DFT results

monoclinic Al2Cu in C2/m, (001) biaxial strain, ε = +0.5% / EAM (force field) / cell volume per atom: 14 Å^3/atom [measured: unstrained Al2Cu (I4/mcm): volume 14.96 Å³/atom (diffraction)]
BiSbSeTe2, isolated sheet, in-plane uniaxial ε = +1.5%, ⊥ shortest lattice translation / PW91 / CBM depth below vacuum: 4.4 eV
monoclinic LiAuCo2O4 in C2/m / DFT-PBEsol / cell volume per atom: 10 Å^3/atom
monoclinic Mg3ZnO4 in C2/m / DFT (LDA) / calculated bandgap energy: 3.2 eV
monoclinic In2Ga5As7 in Cm, Cm site ordering, fraction of unlike pairs = 48% / MS2 (remark: doubtful: it includes the strain energy of another functional's geometry) / heat of formation: -0.3 eV atom⁻¹
cubic tetrairon nitride in Pm-3m / DFT-PBE (remark: doubtful) / arithmetic mean of the Voigt and Reuss shear moduli: 49.84 GPa / Young's modulus (Voigt–Reuss–Hill average): 139.2 GPa / elastic stiffness c11: 329.4 GPa / elastic stiffness c12: 171.8 GPa / elastic stiffness c44: 36.35 GPa / isotropic Poisson ratio (VRH): 0.397 [measured: Young's modulus 159 GPa (γ')]
trigonal WMo2 in P-3m1, uniaxial [0001] strain of +3% / DFT (r2SCAN) / softest optical mode frequency at q = 0 (negative if unstable): 187.0 1/cm
monoclinic Sc2GaAlO6 in Cm / DFT (LDA) / heat of formation: -3.2 eV atom⁻¹
monoclinic FeIrPtNi in P2/m / DFT-PBE (remark: not the ground state) / DOS within ~0.2 eV of EF: 1.071 states/eV per atom / mean carrier speed at the Fermi energy: 3.426 10⁵ m/s / spin polarization near EF: -27.46 % / maximum local spin moment: 2.835 μ_B
rhombohedral nickel dioxide in R-3m / PBE+D3(BJ) / cell volume per atom: 11 Å^3/atom
gallium telluride, isolated sheet / DFT-PBE / hole eff. mass (directional harmonic avg.): 1.781 m_0
trigonal InGaSb2 in P3m1, uniaxial [1-100] strain of -2% / PET-MAD-S 1.6+D3(BJ) (machine-learned potential) / cell volume per atom: 31 Å^3/atom
monoclinic tungsten mononitride in C2/m / RPBE (remark: doubtful: it includes the strain energy of another functional's geometry) / ΔE (vs. P63mc phase): 68.09 meV atom⁻¹
monoclinic Ta4Co7Ni in C2/m / EAM (force field) / arithmetic mean of the Voigt and Reuss shear moduli: 70.79 GPa / Young's modulus (Voigt–Reuss–Hill average): 188.9 GPa / isotropic Poisson ratio (VRH): 0.334 / vL (polycrystal): 4.721 km/s / polycrystalline shear wave velocity: 2.357 km/s / ΘD (elastic): 335.0 K
rhombohedral yttrium orthoaluminate in R-3c, cell parameters taken from LaAlO3 / DFT-PBEsol (remark: without LO-TO splitting) / maximum zone-center phonon frequency (no LO-TO splitting): 683 1/cm
γ-germanium telluride / rev-vdW-DF2 / energy difference ΔE vs. the rock salt (B1) structure: 0.18 meV atom⁻¹
AgGaOSe in R3m / DFT-PBE / cell volume per atom: 16 Å^3/atom
PbSi2C2Sn in P3m1 / DFT-PBEsol / cell volume per atom: 17 Å^3/atom
tetragonal BaCdBiF in P4/nmm / DFT-PBE (remark: without LO-TO splitting) / maximum zone-center phonon frequency (no LO-TO splitting): 197 1/cm
cristobalite-type boron phosphate in I-4 / r2SCAN+D3(BJ) / calculated bandgap energy: 8.4 eV
trigonal Na2PdC2 in P-3m1, (0001) biaxial strain, ε = +2% / DFT-PBEsol (remark: doubtful) / εs: 13
rhombohedral ScInAlGaO6 in R3, (0001) biaxial strain, ε = -0.75% / vdW-DF (remark: doubtful) / hole eff. mass (directional harmonic avg.): 2.551 m_0
monoclinic titanium orthosilicate in P2_1/c / DFT (r2SCAN) / cell volume per atom: 9 Å^3/atom
hexagonal TiSSe in P6_3mc / DFT (LDA) (remark: doubtful) / DOS within ~0.2 eV of EF: 0.294 states/eV per atom
trigonal BePbSSe in P3m1 / PET-OMat-S (machine-learned potential) (remark: doubtful: it includes the strain energy of another functional's geometry) / heat of formation: -0.5 eV atom⁻¹
orthorhombic AsSbSeTe2 in Imm2 / r2SCAN+D3(BJ) (remark: doubtful: it includes the strain energy of another functional's geometry) / heat of formation: 0.1 eV atom⁻¹
rhombohedral K3NaCrCl6 in R-3m, under 4 GPa / LAK / magnetization M: 0.4 μ_B/atom
CuPt-type InGaP2, (0001) biaxial strain, ε = +1.5% / GFN1-xTB (tight binding) / elastic strain energy: 4.532 meV atom⁻¹ / mean in-plane stress σ∥ (positive = tensile): 1.950 GPa
In3GaSb2P2 in Cmm2, at 1 GPa / DFT-PBEsol / distance from Ga to its farthest first-shell neighbor: 2.618 Å / volumetric change: -1.732 %
BiSbSTe2, isolated sheet / DFT-PBE / unit-cell parameter a: 4.254 Å / average nearest-neighbor distance: 2.950 Å / vertical height h between the lowest and highest atoms: 7.221 Å
beta-CdH2O2 / GW (G₀W₀@PBE) / calculated Eg^dir: 3.886 eV
tetragonal Ba2PbSnO6 in P4/mmm / DFT-PBE (remark: doubtful) / DOS within ~0.2 eV of EF: 0.055 states/eV per atom